How well do first-principles methods describe PdAs2O6 (P-31m)?

### Lattice constant c
| source | value | notes |
|---|---|---|
| PBE | 4.694 Å | calculated |
| r2SCAN | 4.652 Å | calculated |
| PBEsol | 4.591 Å | calculated |
| experiment | 4.665 Å | 290 K, X-ray powder diffraction |
| experiment | 4.656 Å | 5 K, neutron powder diffraction |

### Néel temperature
| source | value | notes |
|---|---|---|
| r2SCAN linear response, Monte Carlo | 130 K | calculated |
| r2SCAN | 140 K | calculated |
| experiment | 150 K | approximate |
| experiment | 140 K | from susceptibility and heat capacity, on a powder |

### Lattice constant a
| source | value | notes |
|---|---|---|
| PBE | 4.931 Å | calculated |
| PBEsol | 4.881 Å | calculated |
| r2SCAN | 4.854 Å | calculated |
| experiment | 4.82 Å | 290 K, X-ray powder diffraction |
| experiment | 4.817 Å | 5 K, neutron powder diffraction |